Computed values

Formula, Space group, experimental value, Functional, Result
Mg2NiGa, "F-43m, #216", -, r2SCAN meta-GGA, ΔEf -0.12 eV atom⁻¹
Ba2SrMoO6, "P2_1/c, #14", -, r2SCANh, calculated direct gap Eg^dir 3.53 eV; ρ 5.87 g/cc; energy relative to competing phases -16 meV atom⁻¹
chromium(III) tantalate (CrTaO4), "I4_1md, #109", "CrTaO4 (alloy, P42/mnm): band gap = 2.82 eV (UV-vis diffuse reflectance)", r2SCAN+U, calculated direct gap Eg^dir 2.66 eV
ordered RbBr0.5Cl0.5, "R-3m, #166", -, r2SCAN+rVV10, ρ 3.17 g/cc; energy relative to competing phases 7 meV atom⁻¹; cohesion energy 3.24 eV atom⁻¹
ReF4, Fdd2, -, r2SCAN+rVV10, net magnetic moment μ 0.00 μB per atom
lithium metagermanate (Li2GeO3), "Cmc2_1, #36", -, r2SCANh, net magnetic moment μ 0.00 μB per atom
MnCuGa, Cmcm, -, r2SCAN meta-GGA, largest atom-resolved magnetic moment 4.03 μ_B; spontaneous magnetization 0.00 T; absolute value of the spin polarization at EF 0.0 %; energy of the lowest non-ferromagnetic order relative to the ferromagnetic state -46 meV per magnetic atom
Na2BaGe4, "I-42m, #121", -, HSE06 hybrid DFT, calculated direct gap Eg^dir 1.36 eV
half-Heusler LiAlGe, -, -, r2SCAN meta-GGA, net magnetic moment μ 0.00 μB per atom
RbMoRe2As3, "Immm, #71", -, r2SCAN+rVV10, net magnetic moment μ 0.00 μB per atom
Li2Co2(SO4)3, C2, -, r2SCAN+U, ρ 2.81 g/cc; energy relative to competing phases 42 meV atom⁻¹
BeAl2Se4, "I-4, #82", -, HSEsol, ΔEf -0.99 eV atom⁻¹
CaSiF6, R-3, -, DFT (PBE), net magnetic moment μ 0.00 μB per atom
La2AuIn, "Fm-3m, #225", -, DFT (PBE), largest atom-resolved magnetic moment 0.05 μ_B; spontaneous magnetization 0.02 T; absolute value of the spin polarization at EF 26 %; energy of the lowest non-ferromagnetic order relative to the ferromagnetic state 0.0 meV per magnetic atom
Na2Cu5S5, "P3m1, #156", -, r2SCAN meta-GGA, calculated bandgap 0.00 eV
Ti3VCo2B4, "Cmmm, #65", -, r2SCAN meta-GGA, largest atom-resolved magnetic moment 1.58 μ_B; spontaneous magnetization 0.34 T; absolute value of the spin polarization at EF 58 %; energy of the lowest non-ferromagnetic order relative to the ferromagnetic state 6 meV per magnetic atom